First-principles data

Calculations on HfPd₉Ga₂ (P4/mmm) with HISS yield an electronic density of states near the Fermi level (within about 0.4 eV) of 0.360 states/eV per atom.

Calculations on Sc₂Pt₁₁AuIn₂ (I4/mmm) with r2SCAN-L yield an electronic density of states near the Fermi level (within about 0.4 eV) of 0.540 states/eV per atom.

With rMS-RPBEl, we obtain for V6AgSe8 (R-3) an electronic density of states near the Fermi level (within about 0.4 eV) of 0.770 states/eV per atom.

With GGA-PBEsol, we obtain for NiIn₅ (Pmma) an electronic density of states near the Fermi level (within about 0.4 eV) of 0.416 states/eV per atom.

With BLYP, we obtain for Mo5Ni6Al (Immm) an electronic density of states near the Fermi level (within about 0.4 eV) of 0.938 states/eV per atom.

With r2SCAN+D3(BJ), we obtain for ZrTaSn₂Se₈ (P2/m) an electronic density of states near the Fermi level (within about 0.4 eV) of 0.229 states/eV per atom.

With r²SCAN, we obtain for Cr₂GaN (R3m) (antiferromagnetic order between adjacent (11-20) planes) an electronic density of states near the Fermi level (within about 0.4 eV) of 0.536 states/eV per atom, a largest local magnetic moment (spin contribution) of 2.642 μB and a ΔE vs. ferromagnetic start of -96.92 meV per Cr atom. In experiments on Cr2GaN (P63/mmc), the ordered moment is 1.56 μB (for Cr, 6 K, neutron powder diffraction).

Calculations on W6AgSe8 (R-3) (on the lattice of Cr6AgSe8) with HSE yield an electronic density of states near the Fermi level (within about 0.4 eV) of 0.401 states/eV per atom.